Within DFT-PBEsol, ZrTi3N2 (Imma) is found to have a volume per atom of 13.0 A^3/atom.
When unstrained Ca2GeO4 (Pnma) is measured, the volume is 14.46 Å³/atom (295 K, diffraction). K2NiF4-type Ca2GeO4 (I4/mmm, tetragonal) (+0.75% biaxial strain parallel to (001)) was studied in rigid-ion Morse (force field), where its volume per atom equals 11.8 A^3/atom.